Task: estimate the r2SCAN+rVV10 result for orthorhombic GaP₃N₆ (#33).
Answer: magnetic moment per atom 0.00 Bohr magnetons per atom

Task: estimate the DFT-PBEsol result for Fe3Ni2 (C2/m).
Answer: maximum magnetic moment on an individual atom 2.52 Bohr magnetons, Js 1.89 T, absolute spin polarisation at the Fermi level 60 % and energy change from FM to the most stable non-FM ordering 9 meV per magnetic atom
When Fe0.6Ni0.4 (alloy, Fm-3m) is measured, the ordered moment is 2.44 μB (polycrystal, for Fe, 298 K, disordered, neutron scattering). When Fe0.6Ni0.4 (alloy, L1_0, P4/mmm) is measured, the saturation magnetisation is 1.847 T (film, partially ordered, alternate monolayer deposition).

Q: What does DFT-r2SCAN give for orthorhombic La₃Ag₃Al₂ (#25) (remark: the magnetic order is undecided)?
A: The magnetic moment per atom is 0.04 Bohr magnetons per atom.

Q: What does DFT-r2SCAN give for the (10-11) surface of hexagonal Cr5Si3 (P63/mcm)?
A: The E_surf is 2.18 J m⁻².

Task: estimate the DFT-r2SCAN result for Al6Ge (P21/m).
Answer: D_calc 3.24 g cm⁻³, energy relative to the most stable decomposition products 34 meV per atom, crystal binding energy relative to isolated atoms 3.60 eV/atom and total DOS at the Fermi energy 0.34 per eV per atom

Task: estimate the DFT-r2SCAN result for Cu3Mg2F8 (P2/m).
Answer: E_f -2.46 eV/atom

Task: estimate the DFT-r2SCAN result for monoclinic GaGe₃N₅ (#6).
Answer: volume 12.1 A^3/atom

Q: What does r2SCAN+D4 give for tetragonal Bi₃O₂Se₃ (#139)?
A: The magnetic moment per atom is 0.00 Bohr magnetons per atom.

Q: What does DFT-r2SCAN give for monoclinic Na₃Os₂Sb₅ (#7) (spin-paired calculation)?
A: The calculated direct band gap is 0.14 eV.

Q: What does DFT-r2SCAN give for monoclinic Mo₄Ir₅Ge (#12)?
A: The magnetic moment per atom is 0.00 Bohr magnetons per atom.

Q: What does DFT-r2SCAN give for LiMnPt (P4/mmm)?
A: The elastic shear modulus is 41 GPa and the Young modulus is 106 GPa.

Q: What does DFT-r2SCAN give for trigonal ZnMo₂O₅ (#156)?
A: The energy relative to the most stable decomposition products is 21 meV per atom and the crystal binding energy relative to isolated atoms is 5.36 eV/atom.

Q: What does DFT-r2SCAN give for tetragonal MnZn₂ (001) (#139)?
A: The E_surf is 1.26 J m⁻².

Task: estimate the the learned potential PET-MAD, at its own relaxed structure and not DFT's result for hexagonal SrSb (#194).
Answer: MLIP-relaxed volume 37.15 A^3/atom, MLIP formation energy (MLIP-relaxed structures) -1.165 eV/atom and formation energy with respect to competing phases, with relaxations and energies from the same ML interatomic potential -9 meV per atom

Q: What does HSE06+TS give for tetragonal aluminum thiophosphate (#112) (scheme: MBD-FI, parts: chains)?
A: The binding energy between chains from HSE06 with Tkatchenko–Scheffler dispersion is 111 meV/Å.

Q: What does r2SCAN+U+rVV10 give for rhombohedral Fe₃(PO₄)(OH)₆·3H₂O (#160)?
A: The bulk elastic modulus is 64 GPa.

Q: What does DFT-r2SCAN give for hexagonal Co₃Rh₅ (#194)?
A: The volume is 12.9 A^3/atom.

Task: estimate the DFT-r2SCAN result for trigonal Fe₃Co₃N₂ (#150).
Answer: volume 10.1 A^3/atom

Q: What does r2SCAN+rVV10 give for triclinic Ag₂BiGeO₅ (#2)?
A: The calculated band gap is 0.31 eV.

Task: estimate the DFT-r2SCAN result for monoclinic SrGeO₂ (#9).
Answer: E_f -2.16 eV/atom

Task: estimate the DFT-r2SCAN result for Mn2TiGa (Fm-3m).
Answer: E_f -0.27 eV/atom

Task: estimate the DFT-r2SCAN result for InSi3N5 (P21).
Answer: calculated direct band gap 3.16 eV

Q: What does DFT-r2SCAN give for Tl4O(CO3) (P-1)?
A: The volume is 20.9 A^3/atom.

Task: estimate the r2SCAN+rVV10 result for Cr2Te3 (P63/mmc).
Answer: E_f -0.42 eV/atom

Task: estimate the DFT-r2SCAN result for orthorhombic Hf₂TiN₄ (#62).
Answer: magnetic moment per atom 0.00 Bohr magnetons per atom

Q: What does DFT-r2SCAN give for ErCrCoSi2 (P4/mmm) (remark: 4f moments left out)?
A: The magnetic moment per atom is 0.00 Bohr magnetons per atom.

Q: What does DFT-r2SCAN give for trigonal CeYPaO₆ (#156)?
A: The magnetic moment per atom is 0.00 Bohr magnetons per atom.

Task: estimate the DFT-r2SCAN result for ScW2N5 (P-3) (remark: the magnetic order is undecided).
Answer: magnetic moment per atom 0.05 Bohr magnetons per atom

Q: What does DFT-r2SCAN give for monoclinic aluminum phosphate (#4)?
A: The E_f is -2.85 eV/atom.
Experimentally, AlPO4 (P3221) has a formation enthalpy of -1734 kJ/mol, or -2.995 eV/atom (298.15 K, HF solution calorimetry of Juza et al.).

Task: estimate the r2SCAN+rVV10 result for monoclinic Cs₆GaBi₃ (#11).
Answer: D_calc 5.46 g cm⁻³ and crystal binding energy relative to isolated atoms 2.09 eV/atom

Task: estimate the r2SCAN+U result for triclinic ZnPtCrO₃ (#1).
Answer: maximum magnetic moment on an individual atom 2.37 Bohr magnetons, Js 0.00 T, absolute spin polarisation at the Fermi level 0.00 % and energy change from FM to the most stable non-FM ordering -49 meV per magnetic atom

Task: estimate the DFT-r2SCAN result for Li5Mg3GeN5 (P1).
Answer: magnetic moment per atom 0.00 Bohr magnetons per atom